DFT results

Q: What does DFT-PBEsol give for 2H-tungsten diselenide (space group P63/mmc, #194) (remark: without LO-TO splitting)?
A: The highest phonon wavenumber at q = 0 (without LO–TO splitting) is 306 cm⁻¹.
In experiments on it, the highest zone-centre phonon is 310 cm⁻¹ (resonant Raman scattering).

Q: What does optB88-vdW give for niobium tin carbide MAX phase?
A: The average volume per atom is 16.1 Å³/atom.

Q: What does DFT (LDA) give for chalcopyrite zinc germanium arsenide?
A: The enthalpy of formation is -0.13 eV atom⁻¹.
As measured, it has a formation enthalpy of -73.2 kJ/mol.

Task: estimate the r2SCANh result for lanthanum selenide (La3Se4) (space group I-43d, #220).
Answer: enthalpy of formation -2.36 eV atom⁻¹
As measured, it has a formation enthalpy of -1340 kJ/mol (298 K).

Q: What does G0W0 from r2SCAN give for lithium gallate (space group Pna21, #33) (r2SCAN-optimized structure)?
A: The calculated E_g (direct) is 6.16 eV.
Experiment gives it a band gap of 5.2 eV.

Task: estimate the optB88-vdW result for lutetium nickel silicide (LuNiSi3) (space group Cmmm, #65).
Answer: enthalpy of formation -0.59 eV atom⁻¹

Q: What does DFT-r2SCAN give for CeNaP2Se6 (space group P21/c, #14)?
A: The average volume per atom is 26.0 Å³/atom.
Experimentally, it has a volume of 25.52 Å³/atom (293 K, diffraction).

Q: What does DFT-PBE give for zinc selenide?
A: The effective isotropic shear modulus μ is 27.3 GPa, the polycrystalline Young's modulus E is 70.6 GPa, the ν_iso is 0.292, the elastic tensor component C11 is 79.7 GPa, the elastic tensor component C12 is 45.1 GPa and the elastic tensor component C13 is 45.1 GPa.
In experiments on ZnSe (F-43m), the shear modulus is 29.1 GPa, the Young's modulus is 67.2 GPa (cubic), the Poisson's ratio is 0.28 (zinc blende), the C11 is 82.6 GPa (cubic) and the C12 is 48.8 GPa (cubic, 293 K).

Task: estimate the SCAN result for cesium cadmium gold sulfide (CsCdAuS2) (space group Cmme, #67).
Answer: average volume per atom 28.5 Å³/atom
Experiment gives it a volume of 27.93 Å³/atom (diffraction).

Task: estimate the SCAN result for CsCl-type TlBr (space group Pm-3m).
Answer: TO(Γ) frequency 32.8 cm⁻¹
Measurements on it find a zone-centre TO phonon of 43 cm⁻¹ (table mostly at 300 K).

Task: estimate the DFT-HSE06 result for cesium lutetium sulfide (CsLu7S11) (space group Cmce, #64).
Answer: length of lattice vector a 15.384 angstrom, lattice constant b 13.424 angstrom and unit cell dimension c 18.865 angstrom
In the lab, CsLu7S11 (Cmce) shows a = 15.228, b = 13.357, c = 18.777 Å (293 K, diffraction, on the paper's own axes).

Task: estimate the an optimally tuned hybrid with spin-orbit coupling result for NaCl-type barium selenide (structure relaxed with r2SCAN+rVV10).
Answer: calculated E_g (direct) 3.67 eV
In the lab, it shows a smallest direct gap of 3.66 eV (NaCl type, single crystal, 2 K, direct gap at X point).

Task: estimate the rev-vdW-DF2 result for rubidium tetrachlorocuprate (space group Cmce, #64).
Answer: elastic tensor component C33 28.1 GPa, elastic tensor component C44 14.1 GPa and elastic tensor component C66 4.1 GPa

Q: What does DFT-PBEsol give for K2Sn2S5 (space group C2/c)?
A: The calculated E_g (direct) is 1.71 eV.

Task: estimate the revPBE result for CrB-type scandium monosilicide.
Answer: enthalpy of formation -0.81 eV atom⁻¹

Q: What does optB86b-vdW give for vanadium (space group Im-3m, #229)?
A: The V spin moment is 0.00 μ_B.

Q: What does PBE0 give for tungsten oxytetrachloride (space group I4, #79)?
A: The length of lattice vector a is 9.606 angstrom and the unit cell dimension c is 3.995 angstrom.
Experimentally, WOCl4 (I4) has a = 8.48, c = 3.995 Å (crystal structure determination).

Task: estimate the DD-r2SCANH result for chalcopyrite magnesium silicon phosphide (r2SCAN-optimized structure).
Answer: calculated E_g (direct) 2.24 eV
As measured, MgSiP2 (I-42d) has a band gap of 2.34 eV (chalcopyrite, UV-vis-NIR transmittance).

Q: What does r2SCAN+D3 give for In2Na2GeS6 (space group Cc, #9)?
A: The enthalpy of formation is -0.93 eV atom⁻¹.

Q: What does vdW-DF2 give for potassium gold tin sulfide (K2Au2SnS4) (space group P-1, #2)?
A: The enthalpy of formation is -0.82 eV atom⁻¹.

Q: What does vdW-DF2 give for europium palladium silicide (EuPd2Si2) (space group I4/mmm, #139) (remark: the same as without the splitting, since it is a metal in vdW-DF2)?
A: The highest zone-centre mode frequency (LO/TO splitting included) is 312 cm⁻¹.

Q: What does revPBE, under hydrostatic pressure give for orthorhombic lanthanum gallate?
A: The incompressibility is 143 GPa.
Experiment gives it a bulk modulus of 165 GPa (second-order Birch-Murnaghan fit to published V-P data).

Q: What does DFT-PBEsol give for gallium arsenide?
A: The incompressibility is 69 GPa.
Measurements on GaAs (F-43m) find a bulk modulus of 75 GPa (cubic).

Task: estimate the G0W0 from HSE06 result for rock-salt rubidium chloride (structure relaxed with r2SCAN+rVV10).
Answer: calculated band-gap energy 8.57 eV
When it is measured, the band gap is 8.2 eV (rocksalt, 80 K, direct, Γ15(3/2)-Γ1 interband threshold, optical absorption).